First-principles data

crystal  space group  system  functional  remark  result  observed
TaScCa₂O₆  P4/mmm  -  mBJ  -  reciprocal of the direction-averaged inverse hole effective mass 1.596 m_e  -
TmLiS₂  R3̄m  -  LDA (VWN)  -  DOS within ~0.2 eV of EF 3.481 states/eV per atom; average electron speed at the Fermi level 0.439 10⁵ m/s; near-EF spin polarization -93.38 %; maximum local spin moment 1.619 μB  -
ordered TiIn₀.₅Al₀.₅  P4/mmm  -  DFT (LDA)  -  DOS within ~0.2 eV of EF 0.863 states/eV per atom; average electron speed at the Fermi level 3.029 10⁵ m/s  -
ZnCd₂S₂Te  P3m1  -  PET-OMat-S (machine-learned potential)  -  formation energy -0.53 eV atom⁻¹  -
C₆H₆N₄O₂  P1̄  -1% biaxial strain parallel to (100)  r2SCAN+D3(BJ)  -  maximum distance from N to its first-shell neighbors 1.337 angstrom; out-of-plane strain ε⊥ for the (100) orientation 0.792 %  -
ScCa₃NP₂  Immm  -  MACE-MPA-0+D3(BJ) (machine-learned potential)  -  mean atomic volume 19.9 A^3/atom  -
NaClF  I4/mmm  -0.8% biaxial strain parallel to (110)  DFT-r2SCAN  -  reciprocal of the direction-averaged inverse hole effective mass 1.688 m_e; strain-induced change in total energy 0.413 meV per atom; average in-plane stress (tensile positive) -0.429 GPa  -
Ti₆O  P3̄1c  -2% biaxial strain parallel to (0001)  PBEsol+DMFT  -  largest screened d-shell local moment in the paramagnetic phase 0.105 μB; largest instantaneous d-shell moment m_inst 1.649 μB; quasiparticle mass renormalization 1.236  -
FeK₂Se₂O₆  R3̄m  -  MACE-MPA-0 (machine-learned potential)  -  mean atomic volume 16.3 A^3/atom  -
TlLaSeTe  R3m  -  DFT-PBEsol  -  ε(0) 20.3  -
CuNCO  Pm  -  GW (G₀W₀@HSE06)  -  optical absorption threshold at 10 per micron 2.888 eV; reflectance R at λ = 589 nm 19.85 %; n at 589 nm 2.607; extinction coefficient at 589 nm 0.000; n at 193 nm 2.124; extinction coefficient at 193 nm 1.393  -
ytterbium dibromide (YbBr₂)  Pnnm  -  SOGGA11-X  -  mean atomic volume 32.4 A^3/atom  volume = 33.46 Å³/atom (diffraction)
AlBa₄  I4/m  -  PET-OMAD-S (machine-learned potential)  without LO-TO splitting  highest phonon wavenumber at q = 0 (without LO–TO splitting) 182 cm⁻¹  -
AgLuSi  P6̄2m  under +1.12% shear between [11̄00] and [112̄0]  MACE-MPA-0 (machine-learned potential)  -  strain-induced change in total energy 0.420 meV per atom; shear stress σs 0.627 GPa  -
GaB₄Sb₃P₂  R3m  -  DFT-r2SCAN  -  formation energy 0.17 eV atom⁻¹  -
GaPd₅Zr  P4/mmm  +1% strain applied along the [001] axis  DFT (LDA)  -  DOS within ~0.2 eV of EF 0.174 states/eV per atom  -